DFT results

According to DFT (PBEsol), cubic VSrO₃ has a mean atomic volume of 11.2 Å³/atom. As measured, it has a volume of 11.33 Å³/atom (diffraction).
At the PET-OMat-S (machine-learned potential) level, tetragonal AuCaP [I-4m2, no. 119] shows a mean atomic volume of 21.7 Å³/atom. In the lab, AuCaP (P63/mmc) shows a volume of 20.47 Å³/atom (diffraction).
According to MACE-MPA-0 (machine-learned potential), orthorhombic InTlO₂ [Ima2, no. 46] has a mean atomic volume of 19.8 Å³/atom.
According to DFT (PBEsol), GeSi2 [P6222] has a mean atomic volume of 15.9 Å³/atom.
At the hybrid DFT (HSE06) level, MgYAu2 [P63/mmc] shows a mean atomic volume of 21.2 Å³/atom.
At the rVV10 level, cubic CH₄ [I-43m, no. 217] (at 1 GPa) (remark: doubtful: two programs disagree under rVV10) shows a mean atomic volume of 7.9 Å³/atom.
According to hybrid DFT (HSE06), monoclinic Mg₆O₅Se [C2/m, no. 12] has a mean atomic volume of 11.2 Å³/atom.
At the GAM level, VAs [I41md] shows a mean atomic volume of 14.4 Å³/atom.